{"formula": "Mg₂Pd₂Al", "sg": "Immm", "case": "+1.5% strain along the [001] axis, no transverse cell relaxation", "xc": "r2SCAN", "calculated bandgap energy [eV]": 0.00}
{"formula": "Mo₂NbSb", "sg": "P4₂/mmc", "xc": "SCAN", "calculated bandgap energy [eV]": 0.00}
{"formula": "CaBiS2Br", "sg": "C2/m", "case": "+3% biaxial strain in the (010) plane, other dimensions held", "xc": "HSE06", "calculated bandgap energy [eV]": 2.69}
{"formula": "CGe", "sg": "C2/m", "xc": "HISS", "calculated bandgap energy [eV]": 1.00}
{"formula": "TaS₂IBr", "sg": "P1̄", "xc": "HSE06+D3", "calculated bandgap energy [eV]": 2.39}
{"formula": "RbCl3", "sg": "R-3m", "xc": "r2SCAN", "calculated bandgap energy [eV]": 2.89}
{"formula": "TiTa₃Si₂", "sg": "Fmm2", "case": "(001) in-plane biaxial strain of +1.5%, no out-of-plane cell relaxation", "xc": "PBEsol+DMFT", "calculated bandgap energy [eV]": 0.00}
{"formula": "La2GaTe", "sg": "P4/mmm", "xc": "HSE06", "calculated bandgap energy [eV]": 0.00}
{"formula": "CsBe4P3", "sg": "P4/mmm", "xc": "HSE06", "calculated bandgap energy [eV]": 1.50}
{"formula": "Hf2TiSe3Te3", "sg": "P3m1", "case": "+1.5% uniaxial strain along [11-20]", "xc": "HSE06+D3(BJ)", "calculated bandgap energy [eV]": 0.00}
{"formula": "ZnIn₂SiO₆", "sg": "R3̄", "xc": "DD-RSH-CAM", "calculated bandgap energy [eV]": 4.75}
{"formula": "V₂CuC", "sg": "R3m", "xc": "HSE06", "calculated bandgap energy [eV]": 0.00}
{"formula": "InGaS₃", "sg": "P2₁/m", "measured": "InGaS3 (P61): band gap = 2.73 eV (imaging spectroscopic ellipsometry)", "xc": "LDA (VWN)", "calculated bandgap energy [eV]": 1.56}
{"formula": "Ba₂SrH₃O₃Br₃", "sg": "R3", "case": "-1% uniaxial strain parallel to [112̄0]", "xc": "optB88-vdW", "calculated bandgap energy [eV]": 4.12}
{"formula": "MgZnHfTiN₄", "sg": "P2/m", "case": "+2.4% biaxial strain parallel to (001)", "xc": "TPSS", "calculated bandgap energy [eV]": 0.83}
{"formula": "ZrGeO4", "sg": "Cmmm", "case": "at 2 GPa", "xc": "r2SCAN", "calculated bandgap energy [eV]": 1.98}
{"formula": "GaAlN₂", "sg": "R3̄m", "case": "at a pressure of 6 GPa", "xc": "CAM-B3LYP", "calculated bandgap energy [eV]": 7.00}
{"formula": "TaNO", "sg": "I41md", "measured": "TaNO (P21/c): band gap = 2.5 eV (approximate value)", "xc": "HSE06", "calculated bandgap energy [eV]": 2.64}
{"formula": "GeGaSbSe", "sg": "P3m1", "xc": "HSE06+D3(BJ)", "calculated bandgap energy [eV]": 0.49}
{"formula": "L12 AuAg₃", "sg": "Pm3̄m", "xc": "rev-vdW-DF2", "calculated bandgap energy [eV]": 0.00}
{"formula": "ScTiCu", "sg": "P4/nmm", "xc": "HISS", "calculated bandgap energy [eV]": 0.00}
{"formula": "CsLiI₂", "sg": "P4/nmm", "case": "-1.5% uniaxial strain parallel to [001]", "xc": "HSE06", "calculated bandgap energy [eV]": 4.79}
{"formula": "Ag₂AsPN₄", "sg": "I4̄", "xc": "RS-DDH", "calculated bandgap energy [eV]": 2.74}
{"formula": "Na2InAlSe2S2", "sg": "C2", "xc": "GW (G0W0 from r2SCAN)", "calculated bandgap energy [eV]": 3.99}
{"formula": "indium niobate", "sg": "P2/c", "xc": "HSEsol+SOC", "calculated bandgap energy [eV]": 4.74}
{"formula": "Au₄AgSn₃", "sg": "Pmm2", "case": "-1% uniaxial strain parallel to [001]", "xc": "HSE06", "calculated bandgap energy [eV]": 0.00}
{"formula": "hafnium diselenide", "sg": "R3̄m", "case": "at a pressure of 2 GPa", "measured": "HfSe2 (phase not stated) at ambient pressure: band gap = 1.13 eV (indirect, bulk)", "xc": "HSE06+D3(BJ)", "calculated bandgap energy [eV]": 0.80}
{"formula": "KLi₆BiO₆", "sg": "R3̄m", "xc": "HSE06", "calculated bandgap energy [eV]": 3.20}
{"formula": "Cs₂PtI₂Br₂", "sg": "Pmm2", "xc": "DD-r2SCANH", "calculated bandgap energy [eV]": 4.29}
{"formula": "Y₂WN₄", "sg": "Fddd", "xc": "TASK", "calculated bandgap energy [eV]": 2.19}
{"formula": "In2TeS", "sg": "Pmn21", "case": "+2.4% uniaxial strain along [001]", "xc": "HSE06", "remark": "doubtful: the k-points may have missed a band edge, or a crossing of bands", "calculated bandgap energy [eV]": 0.96}
{"formula": "In₂AlP₂As", "sg": "P3m1", "case": "(0001) in-plane biaxial strain of +1%, no out-of-plane cell relaxation", "xc": "HSE06", "calculated bandgap energy [eV]": 1.70}